1. orthorhombic MgNb₂O₆ (Amm2): r²SCAN volume 17 Å³/atom; vs experiment: MgNb2O6 (Pbcn): volume = 11.31 Å³/atom (diffraction)
2. cubic ordered Mg₀.₅Zn₀.₅KH₃ (Fm3̄m): MS-PBEl formation energy -0.1 eV/atom